Compound  Symmetry  Case  Method  Result  lab value
intermetallic SrCa$_2$Cu  P4mm  in the unit cell of SrCa$_2$Au  DFT-r2SCAN  calculated band gap 0.00 eV  -
Ca2Co2BSi  Immm  -3% biaxial strain in the (100) plane  DFT-HSE06  lowest optical phonon at the zone centre (negative if imaginary) 108.7 cm⁻¹  -
cadmium monosulfide (CdS)  R3m  -  SG4  volume 24.8 Å³/atom  CdS (F-43m): volume 24.81 Å³/atom (diffraction)
magnesium tin sulfide (Mg$_4$SnS$_5$)  Immm  -  PET-OMAD-S (machine-learned potential)  lowest optical phonon at the zone centre (negative if imaginary) 80.05 cm⁻¹  -